Crystal, Symmetry, Method, Cell volume per atom [Å3/atom], expt.
α-AgGaO2, R-3m, DFT (r2SCAN), 12.0, "AgGaO2 (Pna21): volume = 13.59 Å³/atom (293 K, diffraction)"
Ba₄Sb₂O, I4mm, DFT (r2SCAN), 36.7, Ba4Sb2O (I4/mmm): volume = 33.55 Å³/atom (diffraction)
LaCoO₃, Pnma, r²SCAN+U, 11.9, LaCoO3 (Pm-3m): volume = 11.15 Å³/atom (diffraction)
Na₃Pt₄Ga₇, Immm, DFT (r2SCAN), 18.1, -
Fe₂PdCu, P4mm, DFT (r2SCAN), 12.7, -
Zr3N4, I4132, DFT (r2SCAN), 13.6, Zr3N4 (I-43d): volume = 10.94 Å³/atom (diffraction)
TiF₄, I4₁/a, r²SCAN+U+rVV10, 12.6, -
K₄Te₂S, P4₂/mcm, DFT (r2SCAN), 35.6, -